First-principles data

Calculations on HgCd4STe4 (space group R3m) (under biaxial strain of +0.8% in the (0001) plane) with GGA-PBEsol (remark: without LO-TO splitting) yield a highest phonon wavenumber at q = 0 (without LO–TO splitting) of 262 cm^-1.
With r²SCAN, we obtain for Ga2Sc2BN5 (space group Imm2) a conduction-band effective mass of 0.31 m0.
Calculations on Tl3NbO4 (space group Imm2) with RS-DDH yield a computed minimum vertical band gap of 4.264 eV.
Calculations on Y2Au3Si (space group R-3m) with GGA-PBEsol yield a density of states N(E) averaged over approximately E_F ± 0.2 eV of 0.629 states/eV per atom, a G_H of 43.82 GPa, an E_VRH of 117.2 GPa, an elastic modulus C11 of 184.2 GPa, an elastic modulus C12 of 98.00 GPa and an elastic modulus C13 of 84.45 GPa.
Calculations on InGa5P4As2 (space group P1) with GGA-PBEsol yield a lowest Γ-point phonon frequency excluding acoustic modes (imaginary reported as negative) of 63.42 cm^-1.
Calculations on VAu (space group P4/mmm) with r²SCAN yield a density of states N(E) averaged over approximately E_F ± 0.4 eV of 1.149 states/eV per atom and a maximum phonon frequency at Γ (simulation cell) of 230.6 cm^-1.
With HSE, we obtain for NbRu2Pt (space group P4/mmm) (remark: doubtful: it includes the strain energy of another functional's geometry) an enthalpy of formation of -0.54 eV atom⁻¹.
Calculations on Ag2NiSn (space group P4/mmm) with MACE-MPA-0 (machine-learned potential) (remark: without LO-TO splitting) yield a highest phonon wavenumber at q = 0 (without LO–TO splitting) of 160 cm^-1.
Calculations on LuGeBi (space group Cmcm) with HSEsol yield a computed band gap E_g of 0.00 eV.
With GGA-PBEsol, we obtain for LaRh2B2N (space group I4/mmm) an enthalpy of formation of -1.02 eV atom⁻¹.
With LDA, we obtain for Ti2VSi3 (space group Amm2) (biaxially strained by +1.6% in the (100) plane, cell otherwise fixed) a density of states N(E) averaged over approximately E_F ± 0.2 eV of 0.702 states/eV per atom.
Calculations on MoB3 (space group R-3m) with CHGNet 0.3.0 (machine-learned potential) (remark: without LO-TO splitting) yield a highest phonon wavenumber at q = 0 (without LO–TO splitting) of 759 cm^-1.
With PET-OMAD-S (machine-learned potential), we obtain for ZrW2Si2 (space group P4/mbm) (remark: without LO-TO splitting) a highest phonon wavenumber at q = 0 (without LO–TO splitting) of 449 cm^-1.
Calculations on NaIn3Sb2Te2 (space group P-4m2) with r2SCAN+SOC yield a mean atomic volume of 37.0 A^3/atom.
Calculations on Y4GaPS2 (space group P2/m) with HSE yield a computed band gap E_g of 0.00 eV.
With LDA, we obtain for Sc2RuNi (space group Fm-3m) a density of states N(E) averaged over approximately E_F ± 0.2 eV of 0.425 states/eV per atom, an average Fermi velocity of 4.446 10⁵ m/s, a G_H of 61.47 GPa, an E_VRH of 162.5 GPa, an elastic modulus C11 of 230.4 GPa and an elastic modulus C12 of 113.4 GPa.
Calculations on MgCd2ZnTe4 (space group I-4) with r²SCAN yield a harmonic average of the effective mass of holes over crystal directions of 0.280 m0.
With r²SCAN, we obtain for AlSc3GaN5 (space group R3m) a computed minimum vertical band gap of 1.625 eV.
Calculations on Ti4N5 (space group I4/m) with PET-OMat-S (machine-learned potential) yield a mean atomic volume of 10.3 A^3/atom.
With PET-OMat-S+D3(BJ) (machine-learned potential), we obtain for Mg2SnSiN4 (space group I-42m) (under uniaxial strain of -1.5% in the [100] direction) a total energy per atom referenced to zero strain of 0.807 meV/atom and a uniaxial normal stress (compression negative) of -1.365 GPa.
With HSE, we obtain for NbIrGe (space group P-6m2) a density of states N(E) averaged over approximately E_F ± 0.2 eV of 0.212 states/eV per atom, an average Fermi velocity of 5.411 10⁵ m/s, a G_H of 109.3 GPa, an E_VRH of 286.5 GPa, an elastic modulus C11 of 439.8 GPa and an elastic modulus C12 of 263.9 GPa.
Calculations on MgHgS2 (space group R3m) (3 GPa) with GGA-PBEsol (remark: without LO-TO splitting) yield a highest phonon wavenumber at q = 0 (without LO–TO splitting) of 360 cm^-1.
With GGA-PBEsol, we obtain for phi-AgIn2 (space group I4/mcm) a mean atomic volume of 21.8 A^3/atom. In experiments on it, the volume is 22.17 Å³/atom (diffraction).
With HSE, we obtain for Co2Pt8ZnCd (space group I4/mmm) (10 GPa) a mean atomic volume of 14.3 A^3/atom.
Calculations on ScInCl4Br2 (space group C2) with r2SCAN+D3(BJ) yield a mean atomic volume of 27.8 A^3/atom.
With r2SCAN+D3(BJ), we obtain for zincblende CdS (space group F-43m) (under uniaxial strain of +1% in the [001] direction) a total energy per atom referenced to zero strain of 0.167 meV/atom and a uniaxial normal stress (compression negative) of 0.260 GPa.
With GGA-PBEsol, we obtain for LaCuAl2Ga (space group Fmm2) a computed band gap E_g of 0.00 eV.
Calculations on rocksalt HfC (space group Fm-3m) (under uniaxial strain of +0.5% in the [110] direction) with PET-OMat-S (machine-learned potential) yield a total energy per atom referenced to zero strain of 0.362 meV/atom and a uniaxial normal stress (compression negative) of 1.883 GPa.
With r2SCAN+D3(BJ)-ATM, we obtain for Ba3Ti2SnO9 (space group P-3m1) (remark: doubtful: it includes the strain energy of another functional's geometry) an enthalpy of formation of -3.15 eV atom⁻¹.
With AM05, we obtain for ScNiAs (space group F-43m) (-1% biaxial strain in the (001) plane) a total energy per atom referenced to zero strain of 2.545 meV/atom and a mean in-plane stress (negative in compression) of -2.598 GPa.
Calculations on MgHg2Se2Te (space group Imm2) with GGA-PBEsol yield a mean atomic volume of 29.9 A^3/atom.
With optB88-vdW, we obtain for WMo5 (space group Cmmm) a density of states N(E) averaged over approximately E_F ± 0.2 eV of 0.619 states/eV per atom.